Q: What does r²SCAN give for Al2AuSc3 (space group P4/mmm)?
A: The mean atomic volume is 19.3 Å^3/atom.

Task: estimate the HSE06 result for the neutral P self-interstitial (P_i) in CuGe2P3 (space group Imm2) (30 atoms per supercell).
Answer: density of states within about 0.4 eV of the Fermi energy 0.100 states/eV per atom

Q: What does PBEsol give for the AuNb2V(110) surface (space group P4/mmm) (film 6.8 angstroms in thickness)?
A: The density of states within about 0.2 eV of the Fermi energy is 0.920 states/eV per atom.

Task: estimate the r²SCAN result for a Mg-on-Cu substitution (Mg_Cu) in Ag2AlCuSe4 (space group I-4) (on 1 of 4 sublattice sites).
Answer: density of states within about 0.4 eV of the Fermi energy 0.585 states/eV per atom

Q: What does DSH give for MgSc2MnO6 (space group R-3)?
A: The theoretical largest spacing between adjacent energy levels near the Fermi level is 4.635 eV, the theoretical E_gap (HOMO-LUMO) is 4.635 eV and the largest atomic spin magnetic moment is 2.954 Bohr magnetons.

Q: What does HSE06 give for an Ir-on-Ta substitution (Ir_Ta) in D022 Pd3Ta (on 1 of 9 sublattice sites)?
A: The density of states within about 0.4 eV of the Fermi energy is 0.320 states/eV per atom.

Task: estimate the LDA result for ordered CoSi0.5Ge0.5 (space group Cm) (remark: doubtful: it includes the strain energy of another functional's geometry).
Answer: alloy formation enthalpy from the C2/m parent compounds CoGe and CoSi 16.07 meV/atom

Q: What does DD-r2SCANH give for O4SnSr2 (space group P42/ncm)?
A: The theoretical largest spacing between adjacent energy levels near the Fermi level is 5.960 eV and the theoretical E_gap (HOMO-LUMO) is 5.960 eV.
In the lab, O4SnSr2 (Cmce) shows an optical gap of 4.6 eV (roughly, at an unstated temperature, by optical absorption).

Q: What does PBEsol give for Ag8Cu (space group P-3m1)?
A: The density of states within about 0.4 eV of the Fermi energy is 0.262 states/eV per atom.

Task: estimate the LDA+U+SOC result for a film with its surfaces parallel to the (001) planes of MgSrZn (film thickness ~8 Å, plane indexed on the ordered lattice, Ba replacing the outermost Sr atoms).
Answer: density of states within about 0.2 eV of the Fermi energy 0.819 states/eV per atom

Task: estimate the MACE-MPA-0 (machine-learned potential) result for Ge3La2O2Sc4 (space group I4/mmm).
Answer: single-crystal elastic constant C44 38.91 GPa, ν_VRH 0.222, polycrystalline longitudinal sound velocity 5.006 km/s, transverse sound velocity v_t of the polycrystalline aggregate 2.992 km/s and θ_D from elastic constants 358.1 K

Q: What does PBEsol+DMFT give for a (110) film of Ti3V (about 11 Å thick)?
A: The largest long-lived d-shell local moment in the paramagnetic state is 0.398 Bohr magnetons, the largest instantaneous d-shell moment m_inst is 2.021 Bohr magnetons and the mass enhancement m*/m is 1.298.

Task: estimate the PBEsol result for a C-on-N substitution (C_N) (next to 3 V and 3 Zr) in N3TiVZr (space group P3m1) (doped with 16.7% carbon).
Answer: density of states within about 0.4 eV of the Fermi energy 0.473 states/eV per atom

Task: estimate the TM result for ordered RuAl1.5Ga0.5 (space group C2).
Answer: mean atomic volume 13.7 Å^3/atom

Task: estimate the r2SCAN+rVV10 result for a Fe-on-Ti substitution (Fe_Ti) in α2-AlTi3 (on 1 of 18 sublattice sites) (remark: doubtful: the moment doesn't fit the electron count, so bands are partly filled on this k-mesh).
Answer: total spin moment m_s of the cell 3.503 Bohr magnetons and largest atomic spin magnetic moment 2.843 Bohr magnetons

Task: estimate the HISS result for the CGaZr2(11-20) surface (space group R3m) (film 9.9 angstroms in thickness).
Answer: theoretical band gap 0.00 eV

Q: What does HSE06 give for HfPdSi2 (space group Pmc21) (remark: doubtful: it includes the strain energy of another functional's geometry)?
A: The formation energy is -0.51 eV atom⁻¹.

Task: estimate the PBEsol result for the In3Sn(100) surface (space group I4/mmm) (film 4.7 angstroms in thickness).
Answer: E_surf 0.54 J/m^2

Q: What does r²SCAN give for a neutral O vacancy (4-fold site) in SrNi2As2O8 (space group R-3) (52-atom cell)?
A: The maximum change in position of a host atom is 0.214 Å.

Task: estimate the r²SCAN result for a neutral missing Ta atom (v_Ta) in IrSrTa (space group P4/nmm) (24 atoms per supercell).
Answer: mean outward relaxation of the nearest neighbours around the defect 0.123 Å and maximum change in position of a host atom 0.137 Å

Q: What does PBEsol+D3(BJ) give for In3Se2 (space group R-3m)?
A: The density of states within about 0.4 eV of the Fermi energy is 0.274 states/eV per atom.

Task: estimate the HSE06 result for the HfNi3Zn2(10-10) surface (space group P-3m1) (film 10.8 angstroms in thickness).
Answer: E_vac − E_F 3.77 eV

Task: estimate the mBEEF result for Hf2N3Sc (space group P-3m1) (remark: doubtful: it includes the strain energy of another functional's geometry).
Answer: formation energy -1.96 eV atom⁻¹

Q: What does PBEsol give for a film with its surfaces parallel to the (110) planes of Ru2Ti3W (~9 Å thick, outermost Ru replaced by Pt)?
A: The average nearest-neighbor distance is 2.625 Å, the vertical distance between the top and bottom atoms is 6.591 Å and the distance from a substituted site to the nearest host atom in the film is 2.592 Å.